Simulation summary

When Se (hexagonal selenium, P3121) at ambient pressure is measured, the band gap is 1.8 eV (quoted experimental value). rev-vdW-DF2 predicts that gray selenium (6 GPa) (remark: doubtful: the gap is so narrow that the bands may be crossed or inverted) has a theoretical band gap of 0.03 eV.
GGA-PBEsol predicts that MoWSiGe<sub>3</sub> (Cm) (under uniaxial strain of -0.5% in the [100] direction) has a density of states within about 0.2 eV of the Fermi level of 0.193 states/eV per atom, an energy relative to the unstrained cell of 0.417 meV/atom and a uniaxial stress, positive in tension of -1.955 GPa.
SevenNet-0 (machine-learned potential) gives Bi<sub>3</sub>Al<sub>3</sub>Cd<sub>2</sub>ZnSe<sub>3</sub> (Cm) (cell parameters taken from ZnCd<sub>2</sub>Al<sub>3</sub>Bi<sub>3</sub>Te<sub>3</sub>) a lowest optical phonon at the zone centre (negative if imaginary) of 37.11 cm⁻¹.
rev-vdW-DF2 gives Sn<sub>2</sub>SrTe<sub>3</sub> (P-3m1) a bulk modulus of 40 GPa.
As measured, PdCoO2 (R-3m) has a = 2.83, c = 17.743 Å (delafossite). r²SCAN gives delafossite PdCoO2 (R-3m) a lattice constant a of 2.826 Å, a lattice constant c of 17.75 Å, a density of 8.006 g/cm³ and a mean distance to the nearest neighbour of 1.919 Å.
optB88-vdW gives Pb2BO3Br (P321) a hole mass (harmonic mean over directions) of 1.041 m_e.
rev-vdW-DF2 gives Sn<sub>2</sub>SSe<sub>2</sub>Te (P3m1) a lowest optical phonon at the zone centre (negative if imaginary) of 26.87 cm⁻¹.
GGA-PBEsol gives PbLi<sub>2</sub>I<sub>4</sub> (C2/m) a lowest optical phonon at the zone centre (negative if imaginary) of 19.18 cm⁻¹, a mean electronic relative permittivity of 4.821 and a long-wavelength refractive index (mean over directions) of 2.196.
Experiment gives Ga3PO7 (R3m) a density of 4.807 g/cm³ (single crystal, 293 K, X-ray density, single-crystal XRD) and a = 7.885, c = 6.727 Å (trigonal). r²SCAN gives Ga<sub>3</sub>PO<sub>7</sub> (R3m) a density of 4.812 g/cm³, a mean distance to the nearest neighbour of 1.712 Å, a lattice constant a of 7.903 Å, a lattice constant c of 6.739 Å and a mean distance from Ga to its 5 nearest neighbours of 1.932 Å.
r²SCAN+D3(BJ)-ATM predicts that Li2MgBr4 (Cmmm) has a static permittivity of 9.0.
r²SCAN gives ordered In<sub>0.4</sub>Al<sub>0.6</sub>As (I-4m2) an energy of formation of -0.52 eV per atom.
r²SCAN+SOC gives SrMgAg2Si2 (P-3m1) a density of states within about 0.2 eV of the Fermi level of 0.394 states/eV per atom.